With DFT-PBEsol, we obtain for BaCaPtGa [R3m, #160] a cell volume per atom of 31.9 A^3/atom.
Calculations on Zn2HgSbI3 [Pm] with r2SCAN+SOC yield a cell volume per atom of 37.9 A^3/atom.
With PET-OMat-S (machine-learned potential), we obtain for AgF2 [P21/c] (-0.5% biaxial strain in the (001) plane) a cell volume per atom of 15.9 A^3/atom. Measurements on unstrained AgF2 (Pbca) find a volume of 13.59 Å³/atom (diffraction).
With DFT-HSE06, we obtain for SnSiC [P-3m1] a cell volume per atom of 17.6 A^3/atom.